{"compound": "KNaTeBr6", "space_group": "P312", "system": "+1% uniaxial strain along [11-20]", "method": "PET-OMat-S (machine-learned potential)", "energy relative to the unstrained cell [meV/atom]": 0.116, "uniaxial stress, positive in tension [GPa]": 0.092}
{"compound": "TlMgGaCl₆", "space_group": "P312", "method": "r2SCAN+SOC", "formation energy [eV/atom]": -1.55}
{"compound": "ZrV₃C₄", "space_group": "Pm-3m", "method": "r2SCAN", "formation energy [eV/atom]": -0.52}
{"compound": "Ti4Ta4Se3S", "space_group": "I4mm", "method": "r2SCAN+D3(BJ)", "formation energy [eV/atom]": -0.92}
{"compound": "VWO₅", "space_group": "Amm2", "method": "PBEsol", "volume [Å³/atom]": 12.4}
{"compound": "Sr₄OSe₃", "space_group": "Pmmm", "method": "PBEsol", "hole mass (harmonic mean over directions) [m_e]": 0.530, "shear modulus (Hill average) [GPa]": 28.48, "Young's modulus (Hill average) [GPa]": 71.97, "Poisson's ratio (Hill average)": 0.264, "longitudinal speed of sound in a polycrystal [km/s]": 4.343}
{"compound": "SrSnS2", "space_group": "R-3m", "method": "DD-r2SCANH", "theoretical smallest direct gap [eV]": 2.132}
{"compound": "BaLaZn₄", "space_group": "P6/mmm", "method": "BLYP", "formation energy [eV/atom]": -0.38}
{"compound": "LaInS2", "space_group": "R-3m", "method": "r2SCAN", "elastic constant C13 [GPa]": 28.41, "elastic constant C33 [GPa]": 61.44, "elastic constant C44 [GPa]": 18.43, "Poisson's ratio (Hill average)": 0.294, "longitudinal speed of sound in a polycrystal [km/s]": 3.876, "transverse speed of sound in a polycrystal [km/s]": 2.092}
{"compound": "CsRb3AuICl2", "space_group": "Pm", "method": "PBEsol", "lowest optical phonon at the zone centre (negative if imaginary) [cm⁻¹]": 24.07, "mean electronic relative permittivity": 2.889, "long-wavelength refractive index (mean over directions)": 1.700}
{"compound": "K₂TlVSe₄", "space_group": "I-42m", "system": "uniaxially strained by -1% along [001]", "method": "DD-PBE0", "theoretical band gap [eV]": 2.47}
{"compound": "ScPO₄", "space_group": "P2/c", "method": "SevenNet-l3i5+D3(BJ) (machine-learned potential)", "formation energy [eV/atom]": -2.62}
{"compound": "WGe2", "space_group": "I4/mmm", "system": "-0.5% uniaxial strain along [110]", "method": "r2SCAN", "lattice constant a [Å]": 3.315, "lattice constant c [Å]": 8.190, "density [g/cm³]": 12.14, "mean distance to the nearest neighbour [Å]": 2.669, "shortest distance from W to its first shell of neighbours [Å]": 2.690, "longest distance from W to its first shell of neighbours [Å]": 2.765, "measured": "unstrained WGe2 (I4/mmm): a = 3.32, c = 8.192 Å (powder, diffraction); unstrained WGe2 (MoSi2 type, I4/mmm): density = 12.1 g/cm³ (X-ray density, Ge-rich limit of homogeneity range, X-ray powder diffraction)"}
{"compound": "Sc₂HfN₃", "space_group": "P-3m1", "method": "HSE06", "density of states within about 0.2 eV of the Fermi level [states/eV per atom]": 0.147}
{"compound": "SnSiC", "space_group": "P-3m1", "method": "SOGGA", "volume [Å³/atom]": 17.5}
{"compound": "PdGeS4", "space_group": "P2/m", "method": "optPBE-vdW", "formation energy [eV/atom]": -0.35}